{"formula": "TiAl2NbCo8", "sg": "R3m", "xc": "PBE+rVV10L", "calculated band-gap energy [eV]": 0.00}
{"formula": "Al2LaO6Y", "sg": "I-42m", "case": "-3% biaxial strain parallel to (001), zero out-of-plane strain", "xc": "HSE06@PBE", "calculated minimum direct energy gap [eV]": 5.315}
{"formula": "NbSe8W3", "sg": "Pmm2", "xc": "PBE+D3(BJ)", "unit cell dimension a [angstrom]": 3.317, "b lattice parameter [angstrom]": 12.65, "c [angstrom]": 5.747, "ρ_calc [g/cm^3]": 8.785, "average nearest-neighbor distance [angstrom]": 2.542, "smallest first-neighbour distance of niobium [angstrom]": 2.567}
{"formula": "Al3AuLa", "sg": "I4mm", "xc": "GGA-PBEsol", "unit cell dimension a [angstrom]": 4.339, "c [angstrom]": 10.85, "ρ_calc [g/cm^3]": 6.774, "average nearest-neighbor distance [angstrom]": 2.656, "smallest first-neighbour distance of lanthanum [angstrom]": 3.225, "maximum first-shell bond length around lanthanum [angstrom]": 3.935, "measured": "a = 4.366 Å (295 K)"}
{"formula": "V2O3", "sg": "Pnma", "case": "on the lattice of Ti2O3", "xc": "TPSS", "density of electronic states g(E) within roughly 0.4 eV on either side of the Fermi level [states/eV per atom]": 0.548, "spin polarisation in the vicinity of the Fermi level [%]": 70.33, "maximum spin magnetic moment on a single atom [μB]": 1.722, "measured": "unstrained V2O3 (monoclinic, C2/c): ordered moment 1.2 μB (for V, antiferromagnetic phase)"}
{"formula": "BiLa2O6Ti", "sg": "P4/mmm", "case": "external pressure of 5 GPa", "xc": "GGA-PBE", "total DOS at the Fermi energy [states/eV per atom]": 0.545}
{"formula": "ordered Si2.5Ge0.5C2", "sg": "Imm2", "case": "under uniaxial strain of -3% in the [010] direction", "xc": "PET-OMat-S (machine-learned potential)", "atomic volume [A^3/atom]": 11.9}
{"formula": "auricupride (AuCu3)", "xc": "GGA-PBEsol", "unit cell dimension a [angstrom]": 3.715, "ρ_calc [g/cm^3]": 12.55, "average nearest-neighbor distance [angstrom]": 2.627, "measured": "a = 3.753 Å (auricupride, synthetic)"}
{"formula": "silver metaphosphate", "sg": "R3m", "xc": "SevenNet-l3i5 (machine-learned potential)", "atomic volume [A^3/atom]": 14.7, "measured": "AgPO3 (P21/c): volume 13.11 Å³/atom (diffraction)"}
{"formula": "CaSeTeZn", "sg": "R3m", "case": "external pressure of 1.5 GPa", "xc": "GGA-PBEsol", "unit cell dimension a [angstrom]": 4.065, "c [angstrom]": 19.96, "ρ_calc [g/cm^3]": 5.442, "average nearest-neighbor distance [angstrom]": 2.792, "smallest first-neighbour distance of zinc [angstrom]": 2.766, "maximum first-shell bond length around zinc [angstrom]": 2.770}
{"formula": "caesium hexafluorosilicate", "sg": "Fm-3m", "case": "external pressure of 5 GPa", "xc": "HSE06@PBE", "calculated minimum direct energy gap [eV]": 10.36}
{"formula": "3C-silicon carbide", "case": "biaxially strained by -1% in the (111) plane", "xc": "GGA-PBEsol", "calculated minimum direct energy gap [eV]": 4.382, "measured": "unstrained SiC (cubic, F-43m): smallest direct gap 6.0 eV (300 K)"}
{"formula": "C2SbV", "case": "atomically thin sheet, +1.2% equibiaxial in-plane strain", "xc": "GGA-PBE", "remark": "without LO-TO splitting", "top zone-centre optical mode [cm^-1]": 711}
{"formula": "Al2SeS", "sg": "P-6m2", "xc": "r²SCAN+D3(BJ)", "hole eff. mass (directional harmonic avg.) [mₑ]": 0.541}
{"formula": "BaH2", "sg": "Pnma", "case": "+1.2% uniaxial strain along [100]", "xc": "CHGNet 0.3.0+D3(BJ) (machine-learned potential)", "strain energy [meV per atom]": 0.200, "axial stress under uniaxial loading (tensile positive) [GPa]": 0.302}
{"formula": "B4MnV", "sg": "Pmmm", "case": "biaxially strained by -1.2% in the (100) plane", "xc": "GGA-PBE", "atomic volume [A^3/atom]": 7.6}
{"formula": "ordered Sb2Se1.5Te1.5", "sg": "P-1", "case": "biaxially strained by +1% in the (001) plane", "xc": "r²SCAN+D3(BJ)", "calculated band-gap energy [eV]": 0.00, "measured": "unstrained Sb2Se1.5Te1.5 (alloy): optical gap 0.09 eV (optical properties)"}
{"formula": "Al3AsP2", "sg": "Imm2", "case": "biaxially strained by +0.8% in the (001) plane", "xc": "HSE06@PBE", "calculated minimum direct energy gap [eV]": 2.277}
{"formula": "GaP", "case": "sheet, on the lattice of GaAs", "xc": "GGA-PBE", "ionization potential (IP) [eV]": 5.34}
{"formula": "AlMoRu2", "sg": "Fm-3m", "xc": "r²SCAN", "atomic volume [A^3/atom]": 14.1}
{"formula": "potassium tantalum oxide", "sg": "Pm-3m", "case": "uniaxial [110] strain of +3%, laterally clamped", "xc": "MACE-MPA-0+D3(BJ) (machine-learned potential)", "strain energy [meV per atom]": 11.31, "axial stress under uniaxial loading (tensile positive) [GPa]": 9.171}
{"formula": "NiAs-type CuSn", "sg": "P6_3/mmc", "case": "under uniaxial strain of -0.5% in the [0001] direction", "xc": "GGA-PBEsol", "lowest ω_opt(Γ) (< 0 if imaginary) [cm^-1]": 116.0}
{"formula": "Fe2InP", "sg": "P2_1", "xc": "GGA-PBEsol", "density of electronic states g(E) within roughly 0.2 eV on either side of the Fermi level [states/eV per atom]": 0.695, "spin polarisation in the vicinity of the Fermi level [%]": -58.38, "maximum spin magnetic moment on a single atom [μB]": 1.443}
{"formula": "Nb2O6Zr", "sg": "Immm", "xc": "GGA-PBE", "unit cell dimension a [angstrom]": 3.568, "b lattice parameter [angstrom]": 5.012, "c [angstrom]": 10.65, "ρ_calc [g/cm^3]": 6.503, "average nearest-neighbor distance [angstrom]": 2.163, "smallest first-neighbour distance of oxygen [angstrom]": 2.156}
{"formula": "Na6OS5", "sg": "P31m", "case": "biaxially strained by -1.5% in the (0001) plane", "xc": "BLYP", "atomic volume [A^3/atom]": 22.9}
{"formula": "zinc-blende aluminum arsenide", "sg": "F-43m", "xc": "GGA-PBEsol", "atomic volume [A^3/atom]": 22.9, "measured": "volume 22.67 Å³/atom (diffraction)"}
{"formula": "HfSTe", "case": "sheet, +1.2% biaxial strain in its plane", "xc": "GGA-PBE", "density of electronic states g(E) within roughly 0.2 eV on either side of the Fermi level [states/eV per atom]": 0.183, "strain energy [meV per atom]": 2.249, "mean normal membrane stress (tension positive) [N/m]": 0.855}
{"formula": "As2Ba2Ca", "sg": "Cmc2_1", "xc": "HSE06@PBE", "calculated band-gap energy [eV]": 1.56}
{"formula": "CoO6RuSb2", "sg": "P4mm", "xc": "rev-vdW-DF2", "density of electronic states g(E) within roughly 0.2 eV on either side of the Fermi level [states/eV per atom]": 0.603, "spin polarisation in the vicinity of the Fermi level [%]": -39.47, "maximum spin magnetic moment on a single atom [μB]": 2.538}
{"formula": "Co3Pt2Cu3", "sg": "P-4m2", "case": "+0.75% uniaxial strain along [001]", "xc": "BLYP", "calculated band-gap energy [eV]": 0.00}
{"formula": "ordered Si0.5Sn0.5O2", "sg": "Cmmm", "xc": "GGA-PBEsol", "atomic volume [A^3/atom]": 10.0}
{"formula": "Cu2LaO4Y", "sg": "C2/m", "xc": "SevenNet-0 (machine-learned potential)", "bulk elastic modulus [GPa]": 104}